{"formula": "ZrVWC2", "sg": "R3m", "case": "(0001) in-plane biaxial strain of +2.4%, no out-of-plane cell relaxation", "xc": "TPSS", "DOS within ~0.2 eV of E_F [states/eV per atom]": 0.325}
{"formula": "TbFe6Sn4Ge2", "sg": "P6/mmm", "xc": "GGA-PBE", "average volume per atom [A^3/atom]": 16.4}
{"formula": "LiCrOF3", "sg": "P2_1", "xc": "r²SCAN", "magnetic moment per atom [μB/atom]": 0.33}
{"formula": "fcc palladium", "xc": "GGA-PBEsol", "average volume per atom [A^3/atom]": 14.5, "observed": "volume 14.71 Å³/atom (diffraction)"}
{"formula": "LaYO3", "sg": "P3m1", "xc": "PW91", "remark": "without LO-TO splitting", "maximum zone-center phonon frequency (no LO-TO splitting) [cm-1]": 489}
{"formula": "CdSiNSb", "sg": "P3m1", "case": "+1.5% uniaxial strain along [1-100]", "xc": "GGA-PBE", "strain averaged over the two transverse directions [%]": -0.340}
{"formula": "Pt3Fe3Co2", "sg": "P-4m2", "xc": "GGA-PBEsol", "E_f [eV per atom]": -0.09}
{"formula": "TiNi", "sg": "P4/nmm", "case": "+3% biaxial strain in the (001) plane, other dimensions held", "xc": "r²SCAN", "total DOS at the Fermi energy [states/eV per atom]": 1.445, "average v_F [10⁵ m/s]": 1.865}
{"formula": "NaCdSb", "sg": "Pnma", "case": "(100)-plane biaxial strain: +1.2%", "xc": "SevenNet-0 (machine-learned potential)", "strain energy per atom [meV atom⁻¹]": 1.102, "average in-plane normal stress (+ tensile, − compressive) [GPa]": 0.519}
{"formula": "Li2AgBi", "sg": "Fm-3m", "xc": "SCAN", "DOS within ~0.4 eV of E_F [states/eV per atom]": 0.218}
{"formula": "wurtzite aluminum antimonide", "sg": "P6_3mc", "xc": "HSE", "computed minimum direct band gap [eV]": 1.502, "observed": "AlSb (F-43m): smallest direct gap 2.3 eV (300 K)"}
{"formula": "Ge5Si11", "sg": "Pm", "case": "(001)-plane biaxial strain: +1%", "xc": "Tersoff (force field)", "average volume per atom [A^3/atom]": 21.1}
{"formula": "marcasite-type ruthenium diarsenide", "sg": "Pnnm", "xc": "GGA-PBEsol", "average volume per atom [A^3/atom]": 16.6, "observed": "volume 16.61 Å³/atom (diffraction)"}
{"formula": "Na3LiI4", "sg": "P-43m", "xc": "DFT-LDA", "orientationally averaged effective hole mass (harmonic average) [m_e]": 1.129}
{"formula": "hafnium silicate", "sg": "Fmmm", "xc": "optB88-vdW", "electron effective mass m* [m_e]": 0.75}
{"formula": "GaAl2PAs2", "sg": "I-4m2", "case": "(001)-plane biaxial strain: +1%", "xc": "PET-OMAD-S (machine-learned potential)", "lowest q = 0 optical phonon frequency ν_opt (minus sign if imaginary) [cm-1]": 77.64}
{"formula": "PtZn2", "sg": "Fm-3m", "xc": "GGA-PBE", "lowest q = 0 optical phonon frequency ν_opt (minus sign if imaginary) [cm-1]": 157.8}
{"formula": "WGeSi", "sg": "I4mm", "xc": "GGA-PBE", "θ_D from the mean sound velocity [K]": 501.2}
{"formula": "ZnGeN2", "sg": "R3m", "case": "+1.5% shear strain between [11-20] and [1-100]", "xc": "SevenNet-l3i5 (machine-learned potential)", "strain energy per atom [meV atom⁻¹]": 0.656, "shear stress τ [GPa]": 1.176}
{"formula": "Sn2HfS6", "sg": "P-3m1", "case": "(0001)-plane biaxial strain: -1%", "xc": "PBE+D3(BJ)", "electron effective mass m* [m_e]": 0.50}
{"formula": "Mg2ZnP2", "sg": "I4/mmm", "xc": "GGA-PBEsol", "computed E_g [eV]": 0.00}
{"formula": "KPtIn", "sg": "F-43m", "xc": "GGA-PBE", "length of lattice vector a [Å]": 6.986, "crystal density [g/cm³]": 6.798, "avg. NN distance r_NN [Å]": 3.025}
{"formula": "NiRu", "sg": "P4/mmm", "case": "fixed NiFe cell", "xc": "DFT-LDA", "DOS within ~0.2 eV of E_F [states/eV per atom]": 1.162, "average v_F [10⁵ m/s]": 4.220, "maximum atom-resolved spin moment [μB]": 0.000}
{"formula": "scandium aluminate", "sg": "P4/mbm", "xc": "GGA-PBE", "computed E_g [eV]": 2.22}